Simulation summary

We ran r2SCANh on MgCdZn2S4 (space group I-42m) and found that its theoretical band gap is 3.25 eV.
We ran r2SCAN+rVV10 on Ba2MgIr4Ge4 (barium magnesium iridium germanide) (space group No. 63) and found that its theoretical band gap is 0.00 eV.
We ran HSE06 on Hg2GeS4 (space group No. 121) and found that its theoretical band gap is 2.03 eV.
When ordered Hg0.25Zn0.75Te (space group No. 31) is calculated with an optimally tuned hybrid with spin-orbit coupling, the theoretical band gap is 1.60 eV.
We ran QSGW on Ga4SnSb2Se (space group No. 121) and found that its theoretical band gap is 0.80 eV.
When ordered CdTe0.75Se0.25 (space group No. 121) is calculated with G0W0 with spin-orbit coupling, the theoretical band gap is 1.46 eV.
We ran r2SCAN on YSc3O6 (yttrium scandium oxide) (space group No. 206) and found that its theoretical band gap is 4.18 eV.
When Ag2TeI4 (space group No. 87) is calculated with HSE06, the theoretical band gap is 2.31 eV.
When Zn2SnSiAs4 (space group No. 82) is calculated with r2SCANh, the theoretical band gap is 1.51 eV.
We ran HSE06 on Ca3Ti2O7 (calcium titanium oxide) (space group No. 36) and found that its theoretical band gap is 4.06 eV. In the lab, it shows a band gap of 3.94 eV (single crystal, 300 K, optical absorption).
When CsAlF4 (cesium tetrafluoroaluminate) (space group No. 189) is calculated with HSE06, the theoretical band gap is 9.46 eV.
When Ga2SbSe4 (space group No. 126) is calculated with DD-RSH-CAM with spin-orbit coupling, the theoretical band gap is 2.54 eV.
When RbLa2CuS4 (rubidium lanthanum copper sulfide) (space group No. 63) is calculated with HSE06, the theoretical band gap is 2.06 eV.
When 8H-silicon carbide is calculated with HSE06, the theoretical band gap is 2.66 eV. In the lab, it shows a band gap of 2.86 eV (8H, indirect, exciton gap).
We ran HSE06 on Mg2HgCdSe4 (magnesium mercury cadmium selenide) (space group No. 121) and found that its theoretical band gap is 1.98 eV.
We ran HSE06 on SnS2 (tin disulfide) (space group No. 14) and found that its theoretical band gap is 3.07 eV. Measurements on SnS2 (hexagonal, P-3m1) find a band gap of 2.22 eV (300 K).
We ran HSE06 on SrAgTeF (space group P4/nmm) and found that its theoretical band gap is 2.22 eV.
When Li2ErCuBr6 (lithium erbium copper bromide) (space group No. 5) is calculated with HSEsol (remark: 4f levels left out), the theoretical band gap is 4.21 eV.
When TlGeF3 (space group No. 1) is calculated with HSE06 with spin-orbit coupling, the theoretical band gap is 3.88 eV.
When InGeTe3 (space group R-3) is calculated with HSE06, the theoretical band gap is 1.28 eV.
We ran HSE06 on Nb2SbO6F (space group No. 74) and found that its theoretical band gap is 3.08 eV.
When TiNb4Mo3 (space group Pmmm) is calculated with r2SCAN, the theoretical band gap is 0.00 eV.
We ran GW (G₀W₀@r2SCAN) on Ca2ZnN2 (calcium zinc nitride) (space group No. 139) (start: r²SCAN) and found that its theoretical band gap is 1.90 eV. Experimentally, Ca2ZnN2 (I4/mmm) has a band gap of 1.6 eV (crystalline Ca2ZnN2, powder).
We ran HSE06 on ThOSe (thorium oxyselenide) (space group No. 129) and found that its theoretical band gap is 1.57 eV. In the lab, it shows a band gap of 1.65 eV (single crystal, single-crystal optical absorption).
We ran HSE06 on KSrVO4 (space group P212121) and found that its theoretical band gap is 5.51 eV.
When K2WSe4 (potassium tetraselenotungstate) (space group No. 62) is calculated with r2SCAN+rVV10, the theoretical band gap is 1.37 eV.
We ran HSE06 on InAsSe (space group No. 6) and found that its theoretical band gap is 1.49 eV.
We ran HSE06 on Ho2O2(SO4) (holmium oxysulfate) (space group No. 15) (remark: 4f levels left out) and found that its theoretical band gap is 7.17 eV.
When ErZn3P3 (erbium zinc phosphide) (space group No. 194) is calculated with HSE06 (remark: 4f levels left out), the theoretical band gap is 0.83 eV.
We ran HSE06 on CuGaTe2 (space group P-4m2) and found that its theoretical band gap is 0.70 eV. Measurements on CuGaTe2 (chalcopyrite, I-42d) find a band gap of 1.24 eV (direct).
We ran HSE06 on Ti4In2CO (space group No. 164) and found that its theoretical band gap is 0.00 eV.
We ran HSE06 on CuSn2As3 (copper tin arsenide) (space group No. 9) and found that its theoretical band gap is 0.00 eV.